First-principles data

crystal; space group; theory; result; lab value
GdCo4B; P6/mmm; r2SCAN; site moments (B) 0.07 μB; -
MnKCs2F6; I4/mmm, no. 139; r²SCAN+U; site moments (Mn) 3.31 μB; -
RhScCa2O6; P21/c, no. 14; r2SCAN; site moments (Rh) 0.91 μB; -
VLiKF6; C2, no. 5; r²SCAN+U; site moments (V) 0.79 μB; -
PtLiTeO6; P-31c, no. 163; r2SCAN; "site moments (Pt) 0.24 μB; site moments (O) 0.11 μB"; -
C32H36Al2Cl2CrN2S2; P-1, no. 2; r²SCAN+rVV10; site moments (Cr) 3.16 μB; -
K3Ni2PaO6; C2/m; r²SCAN+U; site moments (Ni) 1.70 μB; -
NpAu2Cs2Te4; C2/m, no. 12; r²SCAN+rVV10; site moments (Np) 3.62 μB; -
C1b SnAuMn; -; r2SCAN; "site moments (Mn) 4.25 μB; site moments (Au) 0.04 μB; site moments (Sn) -0.08 μB"; ordered moment = 3.8 μB (for Mn)
RuNiScY; F-43m, no. 216; r2SCAN; "site moments (Y) -0.05 μB; site moments (Sc) -0.05 μB; site moments (Ni) 0.44 μB; site moments (Ru) 0.16 μB"; -
Al3RhTi2; P63/mmc, no. 194; r2SCAN; "site moments (Ti) 0.97 μB; site moments (Rh) 0.12 μB"; -
ordered Zr0.5Ti0.5Fe; Fm-3m, no. 225; r2SCAN; "site moments (Zr) -0.49 μB; site moments (Ti) -1.07 μB; site moments (Fe) 2.03 μB"; -